DFT results

rhombohedral BaSbO₃ [R-3] (gap: HSE06, wavelength: 589, thickness: 500) was studied in r2SCAN+rVV10 with independent particles and HSE06's gap, where its IPA optical dielectric constant equals 5.58.
KSc(SO4)2 [C2/m] was studied in DFT-r2SCAN, where its net magnetization equals 0.00 μB/atom.
Within DFT-r2SCAN, LiYCu2Sb2 [P-3m1] is found to have an intrinsic resistivity at 300 K of 43.2 μΩ·cm.
Within DFT-r2SCAN, orthorhombic lithium thiocyanate [Pmn2₁] is found to have a total (electronic + ionic) dielectric constant of 7.8.
Within DFT-r2SCAN, hexagonal Ti₈Nb₂Al₂Sn₃ [P-6m2] is found to have a volume per atom of 17.7 A^3/atom.
hexagonal Ti₂PbC [P6₃/mmc] was studied in r2SCAN+rVV10, for the best-conducting or the mean polarisation, where its lowest plasmon energy ħω_p (highest-conductivity or averaged polarization) equals 15.70 eV.
Within DFT-r2SCAN, GeSi4C5 [I-4] is found to have a net magnetization of 0.00 μB/atom.
K2TlAlTe4 [I-42m] was studied in DFT-PBEsol, where its total (electronic + ionic) dielectric constant equals 13.6.
rhombohedral zirconium carbosulfide [R-3m] was studied in DFT-r2SCAN, where its volume per atom equals 15.6 A^3/atom. In the lab, Zr2CS (P63/mmc) shows a volume of 15.12 Å³/atom (diffraction).
tetragonal CaBi [P4/mmm] was studied in DFT-r2SCAN, where its volume per atom equals 30.7 A^3/atom.
Within DFT-PBEsol, NaHg [Pmma] (wavelength: 800, thickness: 10) is found to have a minimum ħω_p over polarizations of 5.66 eV, a principal plasma energy ratio ħω_p,mid/ħω_p,max of 0.98, a photon-energy span of the optically clear window above the lowest-lying plasmon mode of 0.05 eV, a reflectance (800 nm) of 80 %, a quasi-static Q_LSPR (−ε1/ε2) at 800 nm of 1.30 and a color coordinate L* of 71.
Within DFT-r2SCAN, Nb3Au [Pm-3n] is found to have a volume per atom of 17.8 A^3/atom. As measured, Nb3Au (Pm-3n) has a volume of 17.66 Å³/atom (diffraction).
Mg2RuH6 [C2/m] was studied in DFT-r2SCAN, where its formation energy equals -0.40 eV atom⁻¹.
orthorhombic Ra₂SrBr₆ [Immm] was studied in r2SCAN, of the electrons alone, where its double refraction equals 0.004 and its RI equals 1.753.
Within DFT-r2SCAN, trigonal BaZn₂V₂O₈ [P-3] (remark: without LO-TO splitting) is found to have a maximum zone-center phonon frequency (no LO-TO splitting) of 995 cm⁻¹.
Within phonons alone in r2SCAN, at 300 K, rhombohedral Sc₃Be₂Si₂As [R-3m] is found to have an electronic mean free path ℓ at T = 300 K calculated with r²SCAN of 10.5 nm.